Calculated properties

Task: estimate the DFT-LDA result for BrHHfSe in R3m, no. 160.
Answer: calculated minimum direct band gap 2.052 eV

Q: What does r2SCAN meta-GGA give for O8SSeTe2 in Cm, no. 8 (-2.4% [100] uniaxial strain, lateral dimensions fixed)?
A: The calculated minimum direct band gap is 3.512 eV.

Q: What does HSE06+D3 give for cyclohexasulfur (sulphur)?
A: The calculated minimum direct band gap is 3.511 eV and the median energy of optical excitations is 8.602 eV.

Q: What does HSE06 hybrid DFT give for In3SbSe6 in P2_1/m, no. 11?
A: The calculated minimum direct band gap is 1.720 eV.

Task: estimate the GW (G0W0@r2SCAN) result for AuBi2CuO2S2 in P-4m2, no. 115 (keeping the AgCuBi2O2S2 lattice).
Answer: calculated minimum direct band gap 0.987 eV and median energy of optical excitations 4.577 eV

Q: What does r2SCAN meta-GGA give for ordered Mg0.25Zn0.75S0.5Te0.5 in R3m, no. 160?
A: The calculated minimum direct band gap is 0.950 eV.

Q: What does N12 give for lead metastannate in R-3, no. 148?
A: The calculated minimum direct band gap is 3.221 eV.
As measured, PbSnO3 (Fd-3m) has a band gap of 2.8 eV (powder, UV-vis diffuse reflectance).

Q: What does r2SCAN0 give for AsGa6P2Sb3 in P3m1, no. 156 (remark: doubtful)?
A: The calculated minimum direct band gap is 0.627 eV.

Q: What does HSE06 hybrid DFT give for Ag4O5W in I4/m, no. 87?
A: The calculated minimum direct band gap is 0.811 eV.

Q: What does DFT (PBEsol) give for cubic spinel germanium(IV) nitride (biaxial ε∥ = -2.4%, (110) plane)?
A: The calculated minimum direct band gap is 1.929 eV.

Q: What does r2SCANh give for HfO10V2W in P4, no. 75 (remark: doubtful: the cell's symmetry or starting geometry may have kept it from a lower structure)?
A: The calculated minimum direct band gap is 2.181 eV.

Q: What does HSE06 hybrid DFT give for huntite-type Al3B4O12Y?
A: The calculated minimum direct band gap is 7.472 eV.
When it is measured, the optical gap is 7.5 eV (ultraviolet transmission cutoff).

Task: estimate the GW (G0W0@PBE) result for ordered In0.5Al0.5P in P-4m2, no. 115 (+2% [001] uniaxial strain).
Answer: calculated minimum direct band gap 2.415 eV
Experimentally, In0.5Al0.5P (alloy, F-43m) has a smallest direct gap of 2.69 eV (film, 5 K).

Task: estimate the r2SCAN meta-GGA result for Ga4P3As in I-42m (on the lattice of Ga4P3Sb).
Answer: calculated minimum direct band gap 1.456 eV

Task: estimate the HSE03 result for ordered SnS0.2Se0.6Te0.2 in I4mm, no. 107 (-2% [001] uniaxial strain) (remark: doubtful: the gap is so narrow that the bands may be crossed or inverted).
Answer: calculated minimum direct band gap 0.145 eV

Q: What does GW (G0W0@PBE) give for C12O12Ru4S4 in I-43m?
A: The calculated minimum direct band gap is 4.339 eV.

Task: estimate the HSE06 hybrid DFT result for PtSCl2 in P-1 (+2.4% biaxial strain in the (100) plane, other dimensions held).
Answer: calculated minimum direct band gap 2.987 eV

Q: What does HSE06 hybrid DFT give for ordered MgPbS0.5Se1.5 in P3m1, no. 156?
A: The calculated minimum direct band gap is 2.291 eV.

Task: estimate the DFT (PBEsol) result for Cs6OS2 in P-3m1 (at 0.5 GPa).
Answer: calculated minimum direct band gap 2.322 eV

Task: estimate the rev-vdW-DF2 result for Ga8TeSe4S3 in P3m1 (at 4 GPa).
Answer: calculated minimum direct band gap 0.229 eV

Task: estimate the HSEsol result for ordered W0.5Mo0.5S2 in Cm, no. 8.
Answer: calculated minimum direct band gap 2.139 eV
As measured, W0.5Mo0.5S2 (alloy, P63/mmc) has a smallest direct gap of 1.85 eV (photoluminescence).

Task: estimate the GW (G0W0@r2SCAN) result for Pb3HgZnS5 in R3m.
Answer: calculated minimum direct band gap 1.551 eV

Task: estimate the PBEsol+D3 result for Rb2GeClBr5 in I4mm (+1.6% biaxial strain in the (001) plane).
Answer: calculated minimum direct band gap 1.066 eV

Task: estimate the HSE06 hybrid DFT result for BeP2 in P21/c (at 5 GPa).
Answer: calculated minimum direct band gap 1.743 eV

Q: What does AM05 give for Sc2NbVO8 in I-4m2 (on the lattice of Y2NbVO8)?
A: The calculated minimum direct band gap is 2.869 eV.

Q: What does DSH give for ordered In0.5Ga0.5Te0.5S2.5 in P1, no. 1?
A: The calculated minimum direct band gap is 3.127 eV.

Q: What does HSE06 hybrid DFT give for AsB4P3 in I-42m, no. 121?
A: The calculated minimum direct band gap is 2.062 eV.

Q: What does HSE06 hybrid DFT give for cesium hydride in Pm-3m, no. 221?
A: The calculated minimum direct band gap is 3.624 eV.
In experiments on CsH (Fm-3m), the band gap is 4.4 eV (at zero pressure).

Q: What does DFT (PBEsol) give for ordered AgBSTe0.5Se0.5 in C2, no. 5?
A: The calculated minimum direct band gap is 1.362 eV.

Task: estimate the HSE06 hybrid DFT result for CaCl6Li2Pb in R3, no. 146.
Answer: calculated minimum direct band gap 5.277 eV

Task: estimate the r2SCAN+D3(BJ) result for COSe in R3m, no. 160.
Answer: calculated minimum direct band gap 4.498 eV

Task: estimate the GLLB-SC result for ordered Ga0.5Al0.5Te0.375Se0.125S0.5 in P3m1, no. 156.
Answer: calculated minimum direct band gap 1.997 eV